{"formula": "tetragonal Mn₃GeC", "sg": "I4/mcm, #140", "xc": "PBEsol", "remark": "doubtful", "density of states within about 0.4 eV of the Fermi level [states/eV per atom]": 0.657, "spin polarisation near the Fermi level [%]": -0.90, "largest spin moment on one atom [μB]": 1.711}
{"formula": "La3RuIn", "case": "(10-10) film, about 13 Å thick (on the ordered crystal's own axes), with Y for the outermost La", "xc": "HSE06", "work function [eV]": 3.09}
{"formula": "rhombohedral cesium scandium sulfide CsScS₂", "sg": "R3m, #160", "xc": "HSE06", "volume [Å³/atom]": 25.9}
{"formula": "cubic BaZrO3", "sg": "Pm-3m", "xc": "rev-vdW-DF2", "calculated widest gap near the Fermi level [eV]": 3.266, "calculated gap between filled and empty levels [eV]": 3.266, "lab value": "band gap 5.0 eV (perovskite, powder, optical spectroscopy)"}
{"formula": "tetragonal intermetallic Ti₄AgGa₃", "sg": "P4/mmm, #123", "xc": "r²SCAN", "lattice constant a [Å]": 2.811, "lattice constant c [Å]": 15.99, "density [g/cm³]": 6.687, "mean distance to the nearest neighbour [Å]": 2.780, "mean distance from Ag to its 12 nearest neighbours [Å]": 2.881}
{"formula": "monoclinic ordered Ba₀.₅Sr₂.₅InGaSn₂", "sg": "C2, #5", "xc": "r²SCAN", "mean distance from Ba to its 7 nearest neighbours [Å]": 3.540, "mean distance from Sr to its 7 nearest neighbours [Å]": 3.536}
{"formula": "MgIn2Ga2", "sg": "P4/mbm", "case": "Hg substituting for In, 1 in 12", "xc": "MACE-MPA-0 (machine-learned potential)", "substitution energy [eV]": 0.10}
{"formula": "CsAsH2", "sg": "Cm", "case": "(010) surface, 8.9 Å film", "xc": "r²SCAN", "ionization energy [eV]": 3.38}